First-principles data

hexagonal FeCo2 in P-6m2, under biaxial strain of +2.4% in the (0001) plane by r2SCAN => calculated band gap 0.00 eV
cubic Ti3Fe5 in Im-3m, under biaxial strain of -3% in the (001) plane by PBEsol => magnetic moment per atom 0.53 μ_B/atom
rhombohedral Cs2SnBr3I3 in R3m, under biaxial strain of +2% in the (11-20) plane by r2SCAN (remark: doubtful) => harmonic mean of the directional hole effective masses 0.810 m_e
hexagonal ZrN in P63/mmc, +1% [0001] uniaxial strain by SevenNet-0 (machine-learned potential) => volume 12.7 Å³ per atom; vs measured: unstrained ZrN (Fm-3m): volume = 11.99 Å³/atom (diffraction)
orthorhombic Cu5AuSn2 in Amm2, under biaxial strain of +0.5% in the (010) plane by LDA => density of states N(E) averaged over approximately EF ± 0.2 eV 0.247 states/eV per atom
chalcopyrite CdSiAs2 in I-42d by r2SCAN => effective mass of electrons 0.08 m_e
orthorhombic ordered Cd0.25Zn0.75S0.5Te0.5 in Cmm2, +1% [001] uniaxial strain by Stillinger-Weber (force field) => total energy per atom referenced to zero strain 0.460 meV atom⁻¹, tension-positive uniaxial stress 0.584 GPa
VSnHfSe6 in P3m1 by rev-vdW-DF2 => density of states N(E) averaged over approximately EF ± 0.2 eV 0.347 states/eV per atom, spin polarization near EF 66.07 %, largest on-site spin moment 1.316 μ_B
orthorhombic PtSi by PBEsol => volume 14.9 Å³ per atom; vs measured: volume = 14.79 Å³/atom (diffraction)
hexagonal MnPtGa in P63/mmc, under biaxial strain of -0.8% in the (0001) plane by SevenNet-0 (machine-learned potential) => total energy per atom referenced to zero strain 1.434 meV atom⁻¹, ⟨σ∥⟩ (tension positive) -1.938 GPa
SnZnO2 in P4mm by LDA (remark: doubtful) => harmonic mean of the directional hole effective masses 1.200 m_e
trigonal ordered PdTeSe0.5S0.5 in P3m1, P3m1 ordered phase, 38% dissimilar pairs by PBE (remark: doubtful: it includes the strain energy of another functional's geometry) => relative energy vs. the P3m1 ordering with 50% heteroatomic pairs 9.048 meV atom⁻¹